Within optB88-vdW, Ba2LaRuO6 (space group R-3) (-1% uniaxial strain along [11-20]) (remark: not the ground state) is found to have a largest spin moment on one atom of 1.960 μB. Measurements on unstrained Ba2LaRuO6 (P-1) find an ordered moment of 1.96 μB (powder, for Ru, neutron diffraction).
Ba2CaAl2As4 (space group C2/m, monoclinic) was studied in DFT (r2SCAN), where its volume equals 27 Å³ per atom.
Within DFT (LDA), La4GeP (space group P4/mmm) is found to have an energy of formation of -0.8 eV per atom.
MgAgIn (space group F-43m, cubic) was studied in DFT (r2SCAN) (remark: without LO-TO splitting), where its top optical phonon equals 194 cm⁻¹.
Sr2AuO2Br (space group R-3m, rhombohedral) was studied in PET-OMAD-S (machine-learned potential), where its bulk modulus equals 50 GPa.
Ag2Ga2SeTe3 (space group C2, monoclinic) was studied in DFT (PBEsol), where its volume equals 28 Å³ per atom.
Ti2InGa (space group P4/mmm) (on the lattice of Ti2InAl) was studied in DFT (PBEsol), where its density of states within about 0.2 eV of the Fermi level equals 0.741 states/eV per atom, its mean Fermi velocity equals 3.359 10⁵ m/s, its Drude plasma energy (mean over directions) equals 4.097 eV, its Drude plasma energy (in the basal plane) equals 4.726 eV, its Drude plasma energy (along c) equals 2.387 eV and its resistivity times mean free path, ρλ (mean over directions) equals 11.56 10⁻¹⁶ Ω m².
Within rev-vdW-DF2, PtRuNi2Si2 (space group P4mm, tetragonal) is found to have a volume of 12 Å³ per atom.
Cs2Cu2Cl2IBr (space group Amm2, orthorhombic) ([001] axis strained uniaxially by +3%) was studied in hybrid DFT (HSE06), where its theoretical band gap equals 3.3 eV.
Sr2NH (space group P-3m1) was studied in hybrid DFT (HSE06), where its theoretical band gap equals 2.6 eV.
TiSn3O8 (space group C222, orthorhombic) was studied in PET-OMat-S (machine-learned potential), where its volume equals 14 Å³ per atom.
Ca2Rh2Hg (space group Immm, orthorhombic) was studied in r²SCAN+SOC, where its volume equals 21 Å³ per atom.
InNi2Sn (space group P4/mmm, tetragonal) was studied in DFT (LDA), where its density of states within about 0.2 eV of the Fermi level equals 0.315 states/eV per atom and its mean Fermi velocity equals 7.566 10⁵ m/s.
Al2BP3 (space group I-4m2, tetragonal) was studied in DFT (PBEsol) (remark: without LO-TO splitting), where its top optical phonon equals 640 cm⁻¹.
Within DFT (r2SCAN), Ga2Al2PAs3 (space group R3m, rhombohedral) (same cell size and shape as In2Al2PAs3) (remark: without LO-TO splitting) is found to have a top optical phonon of 339 cm⁻¹.
Within DFT (PBEsol), V5Os (space group Cmmm, orthorhombic) is found to have an elastic Debye temperature of 408.3 K.